Calculated properties

Formula; Space group; Case; Functional; Volume [Å³/atom]; experiment
rock-salt titanium nitride; No. 225; biaxially strained by +0.5% in the (110) plane; GFN1-xTB (tight binding); 9.2; unstrained TiN (Fm-3m): volume 9.49 Å³/atom (diffraction)
divanadium carbide; No. 164; -; DFT-PBEsol; 10.6; V2C (Pbcn): volume 10.99 Å³/atom (diffraction)
wurtzite beryllium oxide; -; -; PET-OMat-S (machine-learned potential); 7.1; volume 6.90 Å³/atom (diffraction)
B2 ZnAu; -; -; DFT-r2SCAN; 15.6; volume 15.48 Å³/atom (diffraction)
tungsten phosphide; No. 194; -; DFT-r2SCAN; 14.4; WP (Pnma): volume 14.39 Å³/atom (diffraction)
ZnMgO2; No. 160; -; DFT (LDA); 11.4; -
zinc-blende ZnS; -; biaxially strained by -1.5% in the (001) plane; DFT-r2SCAN; 19.3; unstrained ZnS (F-43m): volume 19.78 Å³/atom (diffraction)
cubic potassium bismuthide; No. 225; -; DFT-PBEsol; 39.0; K3Bi (P63/mmc): volume 45.17 Å³/atom (diffraction)
A15 Mo3Ge; -; -; MACE-MPA-0 (machine-learned potential); 15.3; -
palladium sulfide; No. 194; -; DFT (LDA); 15.4; PdS (P42/m): volume 17.08 Å³/atom (diffraction)
CaCN2; R-3m; -; PET-OMat-S (machine-learned potential); 14.9; volume 14.54 Å³/atom (diffraction)
wurtzite MgSe; P63mc; -1% biaxial strain in the (0001) plane; DFT-PBE; 27.2; -